trigonal Cd3Hg3S2Se4 (space group P3m1, No. 156) by B3LYP -> atomic volume 29.7 Å³/atom
tetragonal TaNbPt4Al6 (space group I4/mmm, No. 139) by PET-OMat-S (machine-learned potential) -> bulk modulus 135 GPa
monoclinic Fr6H2BrCl3 (space group Cm, No. 8) by r2SCAN -> shortest bond length from Cl to its first coordination sphere 3.550 Å, longest center-to-vertex distance in the Cl coordination polyhedron 3.595 Å
cubic Rb3InH6 (space group Fm-3m, No. 225) by TASK -> hole effective mass mh* harmonically averaged over directions 1.761 mₑ
rhombohedral InGaZnO4 (space group R3m, No. 160), biaxial ε∥ = +1%, (0001) plane by r2SCAN -> atomic volume 11.8 Å³/atom
Cr3Si-type Mo3Si by optB86b-vdW (remark: doubtful) -> D(E) averaged from about 0.2 eV below to about 0.2 eV above EF 0.503 states/eV per atom
hexagonal SrZn2Ag3 (space group P6/mmm, No. 191) by TM (remark: doubtful: it includes the strain energy of another functional's geometry) -> enthalpy of formation -0.16 eV/atom
hexagonal RbBaAs (space group P63/mmc, No. 194), at the lattice parameters of KBaAs by HSE06 -> calculated E_gap 1.19 eV
tetragonal Ge2HfO4 (space group P42/mbc, No. 135) by PBEsol -> atomic volume 15.5 Å³/atom
orthorhombic NbWMo2 (space group Imm2, No. 44) by BEEF-vdW -> atomic volume 16.5 Å³/atom
tetragonal WPd3 (space group I4/mmm, No. 139), -1% uniaxial strain parallel to [110] by EAM (force field) -> softest optical mode frequency at q = 0 (negative if unstable) 115.9 cm⁻¹
rhombohedral Zr6CSb (space group R-3, No. 148) by optB88-vdW -> atomic volume 20.9 Å³/atom
tetragonal Rb4OBrI (space group I4mm, No. 107), at the lattice parameters of K4OBrI by HSE06 -> calculated E_gap 1.93 eV
A-La2O3, -0.75% uniaxial strain parallel to [1-100] by r2SCAN0 -> atomic volume 16.2 Å³/atom; vs lab value: unstrained La2O3 (Ia-3): volume = 18.62 Å³/atom (diffraction)
orthorhombic Ba4SeTe3 (space group Cmmm, No. 65), biaxial ε∥ = +0.8%, (001) plane by r2SCAN -> lattice parameter a 9.931 Å, unit cell dimension b 14.04 Å, cell parameter along the c axis 4.892 Å, mass density 4.925 g/cm3, average nearest-neighbor distance 3.457 Å, shortest bond length from Te to its first coordination sphere 3.486 Å
Rb2PtSe2 (space group Immm), on the lattice of Rb2PtS2 by HSE06 -> calculated Eg^dir 2.806 eV
tetragonal CuAl3P2Te2 (space group P-4m2, No. 115) by HSE06 -> calculated Eg^dir 1.422 eV
trigonal Hf2CoCuGe2 (space group P3m1, No. 156) by MACE-MPA-0 (machine-learned potential) -> second-order elastic constant C44 90.58 GPa, Hill-averaged Poisson ratio 0.274, vL (polycrystal) 4.807 km s⁻¹, transverse acoustic velocity vT in polycrystalline form 2.681 km s⁻¹, elastic Debye temperature θD 353.0 K
cubic MgAuGa (space group F-43m, No. 216) by SevenNet-l3i5 (machine-learned potential) -> atomic volume 20.8 Å³/atom; vs lab value: MgAuGa (P-62m): volume = 17.62 Å³/atom (296 K, diffraction)
hexagonal PtTe (space group P63/mmc, No. 194) by r2SCAN -> softest optical mode frequency at q = 0 (negative if unstable) 33.88 cm⁻¹
tetragonal AlZrZn2 (space group P4/mmm, No. 123) by HSE06 -> calculated E_gap 0.00 eV
antiperovskite Sr3SnO (space group Pm-3m, No. 221), +1.6% uniaxial strain parallel to [001] by r2SCAN (remark: without LO-TO splitting) -> maximum zone-center phonon frequency (no LO-TO splitting) 256 cm⁻¹
tetragonal CdYSn2 (space group P4/mmm, No. 123) by r2SCAN -> enthalpy of formation -0.46 eV/atom
monoclinic MgMoSe4 (space group C2/c, No. 15), biaxial ε∥ = +3%, (010) plane by LDA -> atomic volume 23.7 Å³/atom